1. B2 CoTi in Pm-3m, no. 221: DFT (LDA) (remark: doubtful) bulk modulus K 214 GPa; vs expt.: bulk modulus = 154 GPa
2. ZrCdN2 in I41/amd, no. 141: WC lowest zone-center optical phonon frequency (negative if imaginary) -29.38 1/cm
3. Ba2RbCsP2 in P-4m2, no. 115: DFT-r2SCAN C13 13.21 GPa, C33 42.16 GPa, C44 3.25 GPa, Poisson's ratio (Voigt–Reuss–Hill average) 0.369, polycrystalline longitudinal sound velocity 2.896 km/s, polycrystalline transverse sound velocity 1.320 km/s
4. Zr2CaSrO6 in P4/mmm, no. 123: DFT (LDA) calculated energy band gap 3.1 eV
5. In2Sc2Al3N7 in I4/mmm, no. 139: DFT-PBEsol directional harmonic mean hole mass ⟨1/m_h*⟩⁻¹ 0.534 m0
6. OsP4 in C2221: WC directional harmonic mean hole mass ⟨1/m_h*⟩⁻¹ 0.341 m0
7. Mn3CrCoGe3 in P6322: PBEsol+DMFT largest local d moment surviving at long times in the paramagnet 2.835 Bohr magnetons, highest instantaneous on-site magnetic moment of the d electrons 3.171 Bohr magnetons
8. AmOBr, 2D slab: DFT-r2SCAN (remark: doubtful) E_vac − E_F 5.7 eV
9. Bi2TeO6 in Cmce, no. 64, +1% uniaxial strain along [010]: DFT-r2SCAN unit-cell edge length a 5.377 Å, b 16.81 Å, cell length c 5.372 Å, mass density 8.777 g/cm^3, average nearest-neighbor distance 2.056 Å, shortest bond length from Te to its first coordination sphere 1.874 Å
10. Sb in P4/mmm, no. 123: MS1 (remark: doubtful) refractive index n (λ = 589 nm) 0.426; vs expt.: Sb (rhombohedral, R-3m): refractive index = 3.04 (at 589 nm)
11. Zn2MgO3 in P-3m1, no. 164: DFT-HSE06 calculated energy band gap 3.3 eV; vs expt.: Zn2MgO3 (alloy, P63mc): band gap = 3.99 eV (film, optical transmission)
12. NbZr5C2As2 in Amm2, no. 38, on the lattice of Ti5NbC2As2: vdW-DF2 (remark: doubtful) mean density of states in a window of roughly ±0.2 eV centred on E_F 0.332 states/eV per atom
13. AuS2Cl in C2221, +0.5% uniaxial strain along [100]: PET-OMAD-S+D3(BJ) (machine-learned potential) (remark: doubtful: it relaxed to a cell whose proportions differ from the given one's by over 8%) E(ε) − E(0) 0.192 meV per atom, axial stress under uniaxial loading (tensile positive) 0.554 GPa
14. NiRu3 in Pmm2, no. 25: DFT (LDA) mean density of states in a window of roughly ±0.2 eV centred on E_F 1.027 states/eV per atom, Fermi velocity averaged over the Fermi surface 3.491 10⁵ m/s
15. CoAsO4 in P2/m: rev-vdW-DF2 calculated minimum vertical band gap 1.179 eV
16. Cu2Sb-type MnAlGe in P4/nmm: DFT-PBEsol unit-cell edge length a 3.848 Å, cell length c 5.827 Å, mass density 5.949 g/cm^3, average nearest-neighbor distance 2.506 Å, shortest bond length from Al to its first coordination sphere 2.519 Å, first-shell Al bond distance (max.) 2.723 Å; vs expt.: a = 3.914, c = 5.933 Å (Cu2Sb type), density = 5.65 g/cm³ (tetragonal)